First-principles data

| Compound | Symmetry | Case | Method | Remark | Result | experimental value |
|---|---|---|---|---|---|---|
| CMgN2 | R-3m | -1% uniaxial strain along [11-20] | MS1 | - | volume per atom 10.9 Å³/atom | - |
| LaMg2Se6Ta | R-3 | - | PET-OMat-S (machine-learned potential) | - | G_VRH 24.30 GPa; Young's modulus E in the Hill approximation 62.66 GPa; single-crystal elastic constant C11 73.95 GPa; single-crystal elastic constant C12 30.01 GPa; single-crystal elastic constant C13 38.06 GPa; single-crystal elastic constant C33 90.24 GPa | - |
| MoN | P63/mmc | +1.5% uniaxial strain along [0001] | PET-MAD-S 1.6 (machine-learned potential) | - | volume per atom 10.1 Å³/atom | unstrained MoN (P63mc): volume = 10.01 Å³/atom (diffraction) |
| C3Si2 | I-4m2 | at 10 GPa | DFT (r2SCAN) | - | lowest zone-center optical phonon frequency (negative if imaginary) 239.9 1/cm; average κ_L at room temperature 121.0 W/(m K); lattice thermal conductivity κ_⊥ (normal to c) at room temperature 131.4 W/(m K); orientation-averaged phonon thermal conductivity at room temperature for isotopically pure material 131.0 W/(m K) | - |
| Ni3C | R-3c | +1% uniaxial strain along [11-20] | BEEF-vdW | - | volume per atom 10.1 Å³/atom | - |
| Sr2Cr3As2O2 | I-4m2 | -3% biaxial strain in the (001) plane, other dimensions held | DFT (r2SCAN) | - | magnetic moment 0.36 Bohr magnetons per atom | - |
| Ga2STe | P63mc | +1.6% biaxial strain in the (0001) plane | PBEsol+D3(BJ) | - | strain energy per atom 3.694 meV/atom; mean biaxial stress (tension positive) 1.502 GPa | - |
| NbTi3 | I4/mmm | - | LAK | doubtful: it includes the strain energy of another functional's geometry | formation energy per atom 0.11 eV per atom | - |